Calculated properties

| crystal | symmetry | system | expt. | method | remark | result |
|---|---|---|---|---|---|---|
| alpha-quartz SiO2 | P3221 | interstitial Ag, charge 0, spin 1/2, about C2 symmetry, nucleus: Si with 4 O at 1.63 to 1.71 Å and 1 Ag at 2.46 Å, 2.46 Å from the atom with the most spin | - | r2SCAN on HSE06 geometries | this charge is never the stable one | Voronoi atomic spin population ρ 0.169 electrons |
| gas-phase reaction LaCp2(SiH3) → LaCp2 + SiH3 | - | - | - | a collision-limit estimate on r2SCAN-D4//PBE0-D3(BJ) | not checked against measurements | log10 of an upper bound on the high-pressure rate constant in s⁻¹ at 200 °C -8.7; log10 of an upper bound on the high-pressure rate constant in s⁻¹ at 300 °C -4.2; log10 of an upper bound on the high-pressure rate constant in s⁻¹ at 400 °C -1.1 |
| In-Ga-Zn oxide (amorphous, 2:1:2 metal atomic ratio) | - | Zn atom (bonded to 4 O; 3.15 Å from the defect) at an O vacancy holding two H (charge +2; as one H on metal and a hydroxyl; the missing O was bonded to 2 In, 1 Ga and 1 Zn; nearest metals Zn at 1.9 Å, In at 2.2 Å, Ga at 2.4 Å, In at 2.6 Å and Zn at 3.2 Å) | - | r2SCAN | such values missed their lab check; a learned potential made the glass; the sign means little, as η is near 1 | ⁶⁷Zn NMR quadrupolar coupling parameter C_Q -21.4 MHz; EFG asymmetry parameter η 0.93 |
| In-Ga-Zn oxide (amorphous, 4:2:3 metal atomic ratio) | - | O atom (bonded to 3 In at 2.05 to 2.12 Å), defect-free, quenched sample 3 | - | r2SCAN | such values missed their lab check; a learned potential made the glass | electric quadrupole coupling constant C_Q of the O-17 nucleus 4.54 MHz; EFG asymmetry parameter η 0.16 |
| In-Ga-Zn oxide (amorphous, 2:1:3 metal atomic ratio) | - | In atom (neighbours O at 2.05, 2.13, 2.20 and 2.20 Å; nearest metal Zn at 3.18 Å; 3.45 Å from the defect) with the most spin in its sphere at an O vacancy holding one H (charge 0; as H on metal; the missing O was bonded to 2 In and 1 Zn; nearest metals Zn at 1.8 Å, In at 2.1 Å, In at 2.3 Å, In at 3.4 Å and Zn at 3.4 Å) | - | LAK on r2SCAN geometries | a learned potential made the glass; it may ionize in a larger cell; this form is never the stable one in HSE06 | l = 0 component of the spin population in the atom's PAW augmentation sphere 0.057 electrons; p-orbital spin population in the atom's PAW sphere 0.058 electrons; atomic d spin population ρ_d within the PAW radius 0.011 electrons |
| MoO2I(ads) → MoOI(ads) + O(ads) on the Mo(321) surface | - | - | - | rev-vdW-DF2 | this method missed its lab check | E_TS − E_IS, with the adsorbed reactant as initial state 0.15 eV |
| wurtzite GaN | P63mc | lithium replacing gallium, in its lowest form at each charge | - | HSE06 | not checked against measurements | formation energy relative to the unstrained crystal at -1.5% hydrostatic volume strain, charge -2, Fermi energy at the valence band edge 29 meV; formation energy relative to the unstrained crystal at +1.5% hydrostatic volume strain, charge -2, Fermi energy at the valence band edge -39 meV; change in defect formation energy at -2% biaxial strain in the (001) plane for charge state -2, with the Fermi level at the VBM -77 meV; change in defect formation energy at +2% biaxial strain in the (001) plane for charge state -2, with the Fermi level at the VBM -291 meV; formation energy at -1% strain under [100] uniaxial stress relative to the unstrained crystal, charge state -2, energetically most favourable orientation, Fermi level at the valence band maximum -83 meV; formation energy at +1% strain under [100] uniaxial stress relative to the unstrained crystal, charge state -2, energetically most favourable orientation, Fermi level at the valence band maximum -72 meV |
| first transition state in the aqueous cleavage of the Si-Si bond of SiH(SiH3)2-SiH3 (a cluster model of silicon) by HO2⁻ (keeping its O-O bond) | - | 3 further explicit waters, etchant at 1 mol/L, associative path; at this point: Si-O forms | - | B3LYP-D4/C-PCM | - | distance between the central Si and the leaving Si 2.340 Å; abs(ν_imag) 69 cm-1; bond-forming Si–O distance 2.247 Å; angle θ between the incipient bond and the bond to the leaving group (LG) 85 deg |
| SiC | P63mc | N on C's site at the quadruple Shockley stacking fault (4,4) on (0001), 4H polytype, Zhdanov numbers counted towards the Si face, charge +1 | - | r2SCAN (VASP) | not checked against measurements; uncertain by about 0.01 eV from the potential step across the fault | segregation energy (on the site nearest the fault plane, negative if bound, from the bulk's hexagonal site, from the side of the polar fault on which the guest's energy is lower) 0.125 eV; segregation energy (on the lowest site near the fault, negative if bound, from the bulk's hexagonal site, from the side of the polar fault on which the guest's energy is lower) 0.091 eV |
| the gas-phase dissociative electron attachment e⁻ + NbCl4(NCO) → NbCl4 + NCO⁻ | - | - | - | ωB97M-V//ωB97X-D3(BJ) | not checked against measurements | 0 K thermochemical threshold energy -0.51 eV |
| 6-atom Ag cluster on Si(100)-(2×1):H with one H on each dimer atom | - | lowest form found, unreacted with the surface | - | PBEsol | the same calculation in r2SCAN+rVV10 missed its lab check; rests on an intact structure that is metastable against reacting with the surface; the flat form isn't level | cluster binding energy per atom vs. separated adatoms on the surface (positive = bound) 0.50 eV; reaction energy for cluster(N) → cluster(N−1) + isolated adatom, all adsorbed 0.40 eV; per-atom energy with the bulk metal as zero 1.08 eV; energy released per atom on forming the adsorbed cluster from free gas-phase atoms (positive if exothermic) 2.01 eV; binding energy relative to separate adsorbed clusters of 4 and 2 atoms (positive if bound) 0.70 eV; binding energy relative to separate adsorbed clusters of 3 and 3 atoms (positive if bound) 1.07 eV |
| diamond (100) surface, initially bare with (2×1) symmetric dimers, with 19.8 × 10¹⁴ F atoms/cm² adsorbed | - | removal of one surface atom as CF2(g), 1.01 nm² cell | - | HSE06//r2SCAN+rVV10 | not checked against measurements; a rebuilt layer, which a real surface needn't reach; an upper bound; r2SCAN+rVV10's magnetism here may be an artefact; this coverage is unstable against its neighbours, or a lower structure was missed | ΔE_rem (minimum over sites found, any ligands supplied by the surface) 0.84 eV |
| H2(a) → 2 H(a) over Ru(0001) | - | - | - | rev-vdW-DF2 | not checked against measurements | ΔE of reaction with adsorbates at infinite separation -0.71 eV |
| InGaZnO4 (amorphous) | - | O atom (bonded to 1 In and 2 Zn; 3.42 Å from the defect) at an O vacancy (charge 0; the missing O was bonded to 1 In, 1 Ga and 2 Zn; nearest metals Ga at 1.5 Å, Zn at 1.7 Å, In at 2.3 Å, Zn at 2.6 Å and Zn at 3.3 Å) | - | r2SCAN | such values missed their lab check; a learned potential made the glass | electric quadrupole coupling constant C_Q of the O-17 nucleus 5.75 MHz; EFG asymmetry parameter η 0.75 |
| β-Si3N4(0001) termination carrying 6.0 NH2 + 6.0 NH per nm² | - | Si atom (in ClHSi; bonded to H and Cl, and to 2 N of the surface) of the adsorbed product of the step N-H* + N-SiHCl2* → (N)2SiHCl* + HCl (earlier: SiHCl3 binds at N-H and loses Cl as HCl), coverage 0.67 per nm² | - | r2SCAN+rVV10 | the product may have lower forms | bond distance R(Si–H) 1.46 Å; bond distance R(Si–Cl) 2.11 Å; closest Si–N contact distance to the surface 1.72 Å; maximum Si–N bond distance to the substrate 1.74 Å; vertical distance above the highest heavy atom of the adsorbate-free surface 0.0 Å |
| Rh | Fm-3m | free-standing 0.66 nm thick (111) film, 3 atomic layers, with 8 F atoms/nm² adsorbed in an ordered layer on the top face, 300 K, current along [1-21] | - | r2SCAN | not checked against measurements | ballistic Landauer conductance per unit width at μ − E_F = -0.2 eV 14.5 G₀/nm; ballistic Landauer conductance per unit width at μ − E_F = -0.1 eV 14.7 G₀/nm; ballistic Landauer conductance per unit width at μ − E_F = +0.1 eV 12.7 G₀/nm; ballistic Landauer conductance per unit width at μ − E_F = +0.2 eV 13.3 G₀/nm |
| Al3Sc | Pm-3m | free-standing 0.72 nm thick (110) film, 5 atomic layers, both faces Al-terminated | - | r2SCAN | not checked against measurements | energy per atom relative to the bulk crystal at 0 K (excess atoms referenced to Al metal) 0.412 eV atom⁻¹; 0 K surface excess energy per nominal area with a metallic Al reservoir for off-stoichiometric atoms 1.40 J/m^2 |
| W(CO)6 adsorbate on non-crystalline HfO2 with an areal density of 6.7 OH groups per nm² | - | coverage 0.84 per nm², intact | - | RPBE-D3//r2SCAN+rVV10 | not checked against measurements; one small patch, and a learned potential made the glass | binding energy to the surface (negative if bound) -0.74 eV |
| Ta(NH2)Cl* → Ta(NH2)* + Cl* on the N-terminated ε-TaN(10-11) surface | - | - | - | rev-vdW-DF2 | - | breaking Ta-Cl bond distance at the TS 3.09 Å; ν_imag of the transition state (magnitude, slab frozen) 87 cm-1; net atomic Bader charges summed over the adsorbate in the transition state 0.20 e; ZPE(TS) − ZPE(reactant state) -0.02 eV |
| HCOOH(ads) → CHOH(ads) + O(ads) on the Co(0001) surface | - | - | - | harmonic transition-state theory on rev-vdW-DF2 | this method missed its lab check on barriers; the barrier may be far too high, as the path may not begin at the reactant's lowest pose | decadic logarithm of the forward rate coefficient in s⁻¹ at 200 °C 4.2; decadic logarithm of the forward rate coefficient in s⁻¹ at 300 °C 5.6; decadic logarithm of the forward rate coefficient in s⁻¹ at 400 °C 6.5; log10 of the site-normalized backward rate constant in s⁻¹ at unit coverages, 300 °C 3.9; log10 of the reactive sticking coefficient at 300 °C -5.3 |
| Ni/Si-terminated NiSi(111) with adsorbed CH2C(NH2)NH2 | - | - | - | optB88-vdW//rev-vdW-DF2 | the same calculation in rev-vdW-DF2 missed its lab check on binding energies | G_ads (harmonic), 10 Pa, 200 °C -0.77 eV; G_ads (harmonic), 10 Pa, 300 °C -0.48 eV; G_ads (harmonic), 10 Pa, 400 °C -0.20 eV |
| gaseous B2Br4 | - | name: diboron tetrabromide | - | ωB97M-V without VV10//ωB97X-D3(BJ) | - | total dipole moment 0.00 D; isotropic static electronic polarizability 16.8 Å^3 |
| gas-phase reaction e + Cr(PF3)3 → PF3⁺ + Cr(PF3)2 + 2e | - | - | - | ωB97M-V//ωB97X-D3(BJ) | not checked against measurements; a ground state's spin is unsure | 0 K thermochemical threshold energy 12.34 eV |
| m-ZrO2 | - | zirconium monovacancy, net spin 1 μB at charge -1 and 0 μB at charge -2, in a metastable form at charge -1 | - | HSE06 | one charge is never the lowest (negative U); the host also self-traps holes; such barriers missed their lab check, and real ones can be far lower | nonradiative hole capture barrier in the Marcus approximation, charge state -2 before capture 0.04 eV |
| L12 NbRh3 | - | - | a = 3.857 Å (diffraction) | r2SCAN | - | unit cell dimension a 3.867 Å |
| gaseous TiPhCl3⁺ | - | doublet, cation of: trichloro(phenyl)titanium | - | ωB97X-D3(BJ) | - | Ti–C interatomic distance (central atom to ligand) 2.139 Å; Ti–Cl interatomic distance (central atom to ligand) 2.134 Å; smallest ∠(C–Ti–Cl) 101 deg; largest C–Ti–Cl bond angle 104 deg; Cl-Ti-Cl bond angle 115 deg |
| bare NiAl(110) | - | surface Al atom (bonded to 6 Ni and 4 Al, and to N of the adsorbate; 0.1 Å above the adsorbate-free surface's top heavy atom) beside intact adsorbed NO, coverage 1.08 per nm² | - | r2SCAN ΔSCF on r2SCAN+rVV10 geometries | its lab check passed, but had no case like this | ΔE_B(Al 2p3/2) relative to the substrate line 0.51 eV; Al 2p3/2 initial-state shift vs. the substrate line 0.62 eV; relaxation contribution to the Al 2p3/2 chemical shift with respect to the substrate peak -0.11 eV |
| BCl3 adsorbed on TiN(111), with a full layer of NH in the places of the next N | - | coverage 1.08 per nm², intact | - | vdW-DF2 | an idealized termination | minimum B-N distance between adsorbate B and surface N 1.55 Å |
| wurtzite GaN with Sc on 25% of the cation sites, with the dopants confined to every second basal plane | - | stress-free, Ga36Sc12N48 cell | - | PBEsol | not checked against measurements | kt² 4.1 % |
| clean RuAl(110) | - | surface Ru atom (bonded to 6 Al and 4 Ru, and to 2 C of the adsorbate; 0.2 Å above the adsorbate-free surface's top heavy atom; one of 2 alike) beside intact adsorbed hexafluorobutadiene, coverage 1.00 per nm² | - | RPBE ΔSCF on r2SCAN+rVV10 geometries | its lab check passed, but had no case like this; at best metastable, as a reacted form is lower | ΔE_B(Ru 3d5/2) relative to the substrate line 0.42 eV |
| the third transition state in the aqueous cleavage of the Si-O bond of SiF3-OPO(OH)2 (a cluster model of phosphosilicate glass) by HF with H3O⁺ | - | 3 further explicit waters, etchant at 1 mol/L, its parts already together, associative path; at this point: Si-O breaks | - | B3LYP-D4/C-PCM | - | Si–O(leaving group) distance 3.062 Å; abs(ν_imag) 51 cm-1 |
| In-Ga-Zn oxide (amorphous, 2:2:1 metal atomic ratio) | - | O atom (neighbours Ga at 1.91 Å (which has 4 O), Ga at 1.96 Å (5 O), Zn at 1.96 Å (5 O), Zn at 2.23 Å (3 O); 3.18 Å from the defect) at interstitial H (charge -1; as H on metal; nearest metals Zn at 1.6 Å, In at 2.0 Å, In at 3.3 Å, Ga at 3.4 Å and In at 3.6 Å) | - | LAK ΔSCF on r2SCAN geometries | not checked against measurements; a learned potential made the glass; usually not the lowest form at this charge; includes a lasting rearrangement of the glass; without the cell's charged background, about 0.2 eV higher per unit of positive charge | O 1s BE shift vs. mean O BE of the defect-free film 0.51 eV |